Compound; Symmetry; System; Theory; Remark; Result; measured
Cu2CaGeSe4; I-42m; -; HSE06; -; calculated smallest direct gap 1.861 eV; -
α-Si3N4; -; +4.5% [0001]/[11-20] shear strain; HSE06; -; calculated smallest direct gap 6.079 eV; unstrained Si3N4 (P31c): optical gap 5.6 eV (powder, diffuse reflectance edge)
Sr2SnS3Se; Ama2; -; GW (G0W0@r2SCAN); -; calculated smallest direct gap 3.960 eV; -
LuScIn2N4; I4/mmm; at 8 GPa; DSH+SOC; -; calculated smallest direct gap 1.698 eV; -
Be3ZnSeTe3; R3m; -; HSE06; -; calculated smallest direct gap 2.450 eV; -
Be3Cd3SeTe5; P3m1; -; vdW-DF2; -; calculated smallest direct gap 0.509 eV; -
beryllium zinc telluride BeZnTe2; Pmn21; ε_[001] = +2.4%, uniaxial; WC; -; calculated smallest direct gap 1.928 eV; -
barium lutetium oxide Ba3Lu4O9; R3; ε_[1-100] = +1.5%, uniaxial; PBEsol; -; calculated smallest direct gap 3.402 eV; unstrained Ba3Lu4O9 (R3): band gap 5.64 eV (powder, diffuse reflectance)
rubidium copper oxide RbCuO; I4/mmm; -; PBEsol; -; calculated smallest direct gap 1.128 eV; -
InSiP; R3m; -; LDA; -; calculated smallest direct gap 0.686 eV; -
rubidium sodium lithium sulfide RbNaLi2S2; P4mm; -; PBEsol+SOC; -; calculated smallest direct gap 2.294 eV; -
calcium tantalum oxide Ca3Ta2O8; R-3m; -; r2SCAN+rVV10; -; calculated smallest direct gap 4.739 eV; -
sodium indium telluride NaInTe2; C2; -; MS2; -; calculated smallest direct gap 1.041 eV; -
ordered SrSe0.8Te0.2; I4/m; -; HSE06; -; "calculated smallest direct gap 3.260 eV; hole mass (harmonic mean over directions) 0.428 m_e; shear modulus (Hill average) 27.13 GPa; Young's modulus (Hill average) 66.78 GPa; elastic constant C11 87.78 GPa; elastic constant C12 21.97 GPa"; -
ordered Mg0.6Zn0.4Se; R-3m; -; HSE06; -; calculated smallest direct gap 1.925 eV; -
strontium zinc oxide Sr2ZnO3; Immm; -; HSE06; -; calculated smallest direct gap 3.937 eV; -
Ga2AlPAs2; Cm; -; PBE0; -; calculated smallest direct gap 2.824 eV; -
Hf3PtSe6Te2; P2/m; -; r2SCAN; doubtful: the gap is so narrow that the bands may be crossed or inverted; calculated smallest direct gap 0.089 eV; -
Ga2Al2N3As; Cmm2; -; mTASK; doubtful: the gap is so narrow that the bands may be crossed or inverted; calculated smallest direct gap 0.232 eV; -
titanium tin platinum sulfide Ti2SnPtS8; P3m1; -; rVV10; doubtful: the gap is so narrow that the bands may be crossed or inverted; calculated smallest direct gap 0.304 eV; -
indium tungsten nitride InWN3; R3c; -; PBEsol; -; calculated smallest direct gap 1.897 eV; -
Mg4ZnO5; I4/mmm; at 12 GPa; HSE06; -; calculated smallest direct gap 6.082 eV; -
vanadium molybdenum oxide V2MoO8; Cmm2; -; HSE12; -; calculated smallest direct gap 3.087 eV; -
ordered Mg0.5Zn0.5S; I-42d; -; HSE06; -; calculated smallest direct gap 3.943 eV; -
CdZn3Te4; R3m; +3% uniaxial strain along [11-20]; GW (G0W0@r2SCAN); -; calculated smallest direct gap 2.031 eV; -
Al3B2NAs4; R3m; with the lattice vectors of Ga3B2NAs4; HISS; doubtful; calculated smallest direct gap 0.529 eV; -
Sb2S3; P21/c; +0.8% (010) biaxial strain; r2SCAN+D3(BJ); -; calculated smallest direct gap 1.917 eV; unstrained Sb2S3 (Pnma): smallest direct gap 1.72 eV (single crystal, direct, optical absorption)
Be2Zn3Se4Te; R3m; -3% (11-20) biaxial strain; DD-PBE0; -; calculated smallest direct gap 2.473 eV; -
FeSi-type RuSi; -; ε_[001] = -1.5%, uniaxial; PBEsol; doubtful: the gap is so narrow that the bands may be crossed or inverted; calculated smallest direct gap 0.328 eV; unstrained RuSi (P213): band gap 0.26 eV (electrical transport)
α-CdP2; -; +2.4% (001) biaxial strain; TASK; -; calculated smallest direct gap 2.488 eV; unstrained CdP2 (P43212): band gap 2.06 eV (single crystal, 300 K)
Al4N3P; Cm; -; r2SCAN; -; calculated smallest direct gap 0.870 eV; -
sodium indium gallium iodide NaIn2GaI4; P2/m; ε_[001] = -1.5%, uniaxial; HSE06; -; calculated smallest direct gap 1.919 eV; -